Simulation summary

compound & space group & case & method & result & experiment \\
\hline
tetragonal AgAlSe$_{4}$Si & #82 & - & r2SCAN+rVV10 & rigidity modulus 17 GPa; Young's modulus of elasticity 44 GPa & - \\
monoclinic CuInMg$_{2}$Se$_{4}$ & #8 & (11$\bar{1}$) slab & DFT (r2SCAN) & surface energy 0.4 J m-2 & - \\
rhombohedral BeK$_{4}$P$_{2}$ & #166 & - & r2SCAN+rVV10 & magnetic moment per atom 0.0 μB per atom & - \\
tetragonal AsLiV & #129 & - & DFT (PBEsol) & density 4.88 g/cc; signed distance to the hull of all other phases (positive above) 49 meV/atom; DOS at E$_{F}$ 0.53 per eV per atom & - \\
cubic Co$_{3}$Mn & #225 & - & DFT (r2SCAN) & magnetic moment per atom 2.3 μB per atom & Co0.75Mn0.25 (alloy, Fm-3m): saturation moment per atom = 0.5 μB (magnetisation) \\
Cu2MgSiSe4 & Pmn21 & - & ensemble Monte Carlo (on r2SCAN's valleys corrected by HSE06) & average electron velocity over the first 50 nm at 100 kV/cm 2.49 10⁷ cm/s; drift velocity of electrons in an electric field of 100 kV/cm 0.85 10⁷ cm/s & - \\
CuHgInTe3 & Cm & - & DFT (r2SCAN) & Λ$_{50}$ at 300 K (phonon BTE, r2SCAN) 80.0 nm; four-phonon scattering fraction for heat-carrying modes at 300 K from the Boltzmann transport equation with r2SCAN 24.8 % & - \\
trigonal palladium ditelluride (PdTe$_{2}$) & #164 & - & DFT (r2SCAN) & E$_{f}$ -0.3 eV/atom & formation enthalpy = -75.75 kJ/mol (298.15 K, solution calorimetry) \\
Li2ThTe3 & C2/m & - & HSEsol & magnetic moment per atom 0.0 μB per atom & - \\
Y3Ga5O12 & Ia-3d & (110) surface & DFT (r2SCAN) & surface energy 2.1 J m-2 & - \\
tetragonal AgAl$_{5}$Se$_{8}$ & #111 & - & DFT (r2SCAN) & E$_{f}$ -0.9 eV/atom & - \\
ZrOTe & P4/nmm & - & r2SCAN+rVV10 & E$_{f}$ -2.4 eV/atom & - \\